| formula | space group | system | functional | remark | electron affinity [eV] | experimental value |
|---|---|---|---|---|---|---|
| silver tetrachloroaluminate (AgAlCl4) | C2/m | two-dimensional structure, number of layers: 1 | PBE+D3 | - | 2.90 | - |
| Mg2CdZn2S5(11-20) | R3m | 5.9 Å thick film | HSEsol | - | 3.12 | - |
| 3R-molybdenum(IV) selenide | - | two-dimensional structure, 3 layers thick | PBE+D3(BJ) | doubtful | 4.07 | - |
| InGaP2(11-20) | P3m1 | 4.0 Å thick film | revPBE | - | 3.61 | - |
| WSSe | P-3m1 | two-dimensional structure, 3 layers thick | r²SCAN+D3(BJ) | doubtful | 4.24 | - |
| AlN | Fm-3m | (110) surface, 8.6 Å film | HSEsol | - | 3.21 | AlN (phase not stated): electron affinity = 1.9 eV (clean surface, approximate) |
| Ge2Si3(001) | C2/m | 5.3 Å slab, dangling bonds saturated with H | DFT-r2SCAN | - | 2.96 | - |
| HfZr2Se6 | R-3 | sheet, 3 layers | DFT (LDA) | - | 5.43 | - |
| tungsten(IV) telluride (WTe2) | R3m | two-dimensional structure, 4 layers thick | PBE0@PBE | doubtful | 3.25 | - |
| AlP | - | sheet | revPBE+D3(BJ) | - | 2.88 | - |
| monoclinic germanium monophosphide | C2/m | two-dimensional structure, 2 layers thick | PBE0@PBE | - | 3.46 | - |
| wurtzite cadmium monosulfide(11-20) | P6_3mc | 10.3 Å thick film | DFT-PBEsol | - | 4.33 | CdS (P63mc): electron affinity = 4.8 eV (single crystal, photoemission) |
| Sn3SeTe2(11-20) | P-3m1 | 4.5 Å thick film | DFT-PBEsol | - | 3.63 | - |
| corundum-type diindium trioxide(0001) | R-3c | 9.7 Å thick film | r²SCAN+D4 | - | 4.57 | In2O3 (Ia-3): electron affinity = 4.5 eV |
| ZrSSe | - | Vac_S× (site 2 of 3) in a sheet, 24-atom supercell | DFT-HSE06 | doubtful: the k-mesh, or the interpolation on it, may be too coarse | 4.67 | - |
| CdZnCl4 | C2/m | two-dimensional structure, number of layers: 1 | optB88-vdW | - | 4.07 | - |
| CdZn2Te3 | I-4m2 | (100) surface, 8.8 Å film | HSE06@PBE | - | 3.20 | - |
| scheelite-type hafnium germanate(101) | - | 8.8 Å thick film | DFT-PBE | - | 2.86 | - |
| KSbSe2 | P2/c | (001) surface, 18.8 Å film | DFT (LDA) | - | 4.13 | - |
| Ga6Se3Te2S | - | two-dimensional structure | PBE+D3(BJ) | doubtful | 3.78 | - |
| GeSiO4(001) | P2_1 | 14.1 Å thick film | DFT-PBEsol | - | 5.23 | - |
| GST-124 (GeSb2Te4) | - | two-dimensional structure | DFT (LDA) | - | 4.27 | - |
| Pb5S4Te(010) | C2/m | 6.5 Å thick film | DFT-r2SCAN | - | 4.22 | - |
| 3R-MoSSe | R3m | two-dimensional structure, number of layers: 1 | DFT (LDA) | doubtful | 4.57 | - |
| Bi5SbTe2Se7 | - | two-dimensional structure | DFT (LDA) | - | 5.19 | - |
| magnesium monoxide (MgO) | Fm-3m | (001) facet, 4.2 Å thick film | DFT (LDA) | - | 2.09 | MgO (Fm-3m): electron affinity = 0.85 eV |
| SiC | P63/mmc | (10-10) surface, 5.0 Å film | DFT-PBE | - | 5.77 | SiC (6H, P63mc): electron affinity = 3.7 eV (300 K) |
| B4 zinc monoxide(10-10) | - | 11.4 Å thick film | HSE06@PBE | - | 4.87 | electron affinity = 4.6 eV (single crystal, (10-10) face, sputtered and annealed, extrapolated to time zero after annealing, ARUPS) |
| Sc3AlN4 | C2/m | (010) surface, 7.7 Å film | HSE03 | - | 2.39 | - |
| tungsten(IV) sulfide (WS2) | - | Vac_W× in a sheet, 36-atom supercell | DFT-PBEsol | - | 5.37 | - |
| calcium zirconium sulfide (CaZrS3) | Pnma | (010) facet, 3.7 Å thick film | DFT-PBEsol | - | 4.08 | - |
| SrCaH4 | - | (010)-cut slab, roughly 14 angstroms thick, using the ordered phase's crystallographic axes, outermost hydrogen atoms replaced by bromine | DFT-PBE | - | 2.88 | - |